Simulation summary

Crystal, Symmetry, Functional, Remark, Result, measured
BaNd2ZnO5, I4/mcm, HSE06, -, volume 14.7 Å^3/atom, volume = 14.72 Å³/atom (diffraction)
monticellite (CaMgSiO4), Pnma, BEEF-vdW, -, shear modulus of a randomly oriented polycrystal 54.3 GPa; polycrystalline elastic modulus E 137 GPa; isotropic transverse contraction ratio 0.264; C11 143 GPa; C12 68.0 GPa; C13 51.2 GPa, "shear modulus = 55.2 GPa (monticellite (olivine), single crystal, 298 K, isotropic average)"
ZnSO4·7H2O, P2_12_12_1, r²SCAN+D3, -, calculated energy band gap 5.62 eV, -
Pd3Si, Pnma, r2SCAN, -, formation energy per atom -0.61 eV atom⁻¹, "formation enthalpy = -252.3 kJ/mol, or -0.65373 eV/atom"
perovskite RbCoF3, -, vdW-DF-cx, in its own antiferromagnetic order, magnetization M 0.00 Bohr magnetons per atom, -
zircon-type YbPO4, -, vdW-DF2, -, volume 12.6 Å^3/atom, volume = 11.52 Å³/atom (diffraction)
LaRhO3, Pnma, vdW-DF2, -, volume 13.7 Å^3/atom, "volume = 12.43 Å³/atom (294 K, diffraction)"
Heusler Ru2MnGa, Fm-3m, PBE+D3, -, volume 13.1 Å^3/atom, -